Computed values

crystal, space group, experiment, method, remark, volume [Å³/atom]
Ba2CuO4, Fmmm, -, r2SCAN, -, 15
tetragonal Cs₃RbMg₄P₄, "I4mm, No. 107", -, PET-OMat-S (machine-learned potential), -, 30
monoclinic Fe₄Pt₃Pd₂, "C2/m, No. 12", -, PBEsol, -, 14
monoclinic MgTl₂SiTe₂Se₂, "C2, No. 5", -, AM05, -, 29
monoclinic Au₄In₄SnBi₃, "Pm, No. 6", -, HSEsol, -, 25
cubic ZrCo₂Al, "Pm-3m, No. 221", -, HSE12s, doubtful, 16
cubic PtCu, "Pm-3m, No. 221", -, r²SCAN+SOC, -, 13
monoclinic Pd₂Rh₂Ni, "Cm, No. 8", -, r2SCAN, -, 14
orthorhombic NiPtAl₂O₈, "Pmmm, No. 47", -, BEEF-vdW, -, 10
tetragonal K₂PtI₄, "P4/mmm, No. 123", -, PBEsol, -, 41
tetragonal MnCoPd₂Ni₈, "I4mm, No. 107", -, PBEsol, -, 11
MgBeSi2As4, I-4, -, r²SCAN-L, -, 21
MgFe3O5, Cmcm, -, PET-OMat-S (machine-learned potential), not the ground state, 10
tetragonal Ti₂NiSi₂, "P4/mbm, No. 127", -, MS-B86bl, -, 14
monoclinic Sr₃Ca₃Sn₁₀, "C2, No. 5", -, HSE06, -, 30
monoclinic Al₅N₃As₂, "C2, No. 5", -, PBEsol, -, 14
tetragonal GaBSi₄P₂, "I-4, No. 82", -, M06-SX, -, 17
tetragonal Ti₂TaCo₃, "P4/mmm, No. 123", -, SevenNet-l3i5 (machine-learned potential), -, 13
RhPt2Pd8, C2/m, -, PBEsol, -, 15
trigonal Sr₃ZnTa₂O₉, "P-3m1, No. 164", -, HSE06, -, 13
monoclinic VH₄O₂Cl₂, "C2/m, No. 12", -, AM05, not the ground state, 13
YInBi2, P4/mmm, -, PBEsol, -, 28
rhombohedral Hf₂VSe₆, "R-3, No. 148", -, r²SCAN+D3(BJ), -, 23
triclinic Mg₄Sn₃GeN₈, "P1, No. 1", -, r2SCAN, -, 13
monoclinic AsP₃, "Pm, No. 6", -, r²SCAN+D3(BJ), -, 20
tetragonal TaPd, "P4/nmm, No. 129", -, PET-OMat-S (machine-learned potential), -, 17
tetragonal WCoNi₂, "I4/mmm, No. 139", -, PBEsol, -, 11
WC-type TaN, -, volume 10.78 Å³/atom (diffraction), r2SCAN, -, 11
V3Ni2, I4/mmm, -, r2SCAN, -, 12
orthorhombic BaCuGa₂, "Cmcm, No. 63", -, r²SCAN+D3(BJ)-ATM, -, 22
tetragonal Cu₂ZrF₈, "I422, No. 97", -, HSE06, -, 13
rhombohedral PtPd₃Bi₈, "R-3, No. 148", -, PBEsol, -, 25